First-principles data

DFT (PBEsol) predicts that the thallium rubidium potassium chloride TlRbK2Cl4 (P2/m, no. 10) has a static εr of 9.

DFT-LDA gives AsSeI (C2/m, no. 12) a directionally averaged hole effective mass (harmonic mean) of 0.688 mₑ.

Experiment gives YbFeO3 (Pnma) a volume of 11.01 Å³/atom (diffraction). MACE-MPA-0 (machine-learned potential) predicts that orthorhombic YbFeO3 (Pnma) has a V/N of 11 Å³/atom.

HSE06 hybrid DFT predicts that FeAu (R-3m) has a calculated band gap of 0.0 eV.

HSE06 hybrid DFT gives LiSbO2 (P4/nmm, no. 129) a calculated direct gap Eg,dir of 1.732 eV.

r2SCAN meta-GGA predicts that the strontium manganese silver phosphide SrMnAgP (P4/nmm, no. 129) has a density of electronic states g(E) within roughly 0.2 eV on either side of the Fermi level of 0.466 states/eV per atom, a DOS spin polarization near EF of -34.56 % and a maximum spin magnetic moment on a single atom of 2.294 μ_B.

HSE06+D3(BJ) predicts that Sb6S4Se2Te3 (Cm, no. 8) has a calculated band gap of 0.6 eV.

DFT (PBEsol) predicts that Cu2ZnGeS2Se2 (P1, no. 1) has a V/N of 20 Å³/atom.

SCAN gives the sodium gallium sulfide NaGaS2 (I-42d, no. 122) a directionally averaged hole effective mass (harmonic mean) of 0.677 mₑ.

r2SCAN meta-GGA predicts that Pt4Ag3Sn (I4/mmm) (+2.4% biaxial strain in the (110) plane) (remark: doubtful: two programs disagree under PBEsol) has a refractive index at a wavelength of 193 nm of 1.444.

As measured, TiB (Pnma) has a = 6.14, b = 3.06, c = 4.57 Å (polycrystal, Debye-Scherrer X-ray powder diffraction, on the paper's own axes). As measured, unstrained TiB (Pnma) has a density of 4.52 g/cm³. r2SCAN meta-GGA predicts that TiB (Pnma) (+2.4% biaxial strain in the (010) plane) has a lattice constant a of 6.251 Å, a unit-cell parameter b of 3.030 Å, a unit-cell parameter c of 4.665 Å, a mass per unit volume of 4.412 g cm⁻³, a nearest-neighbor distance averaged over all atoms of 2.089 Å and a shortest Ti–neighbor distance in the first coordination shell of 2.378 Å.

PET-OMat-S (machine-learned potential) predicts that Y4PdAu2Zn (R-3m) has a V/N of 23 Å³/atom.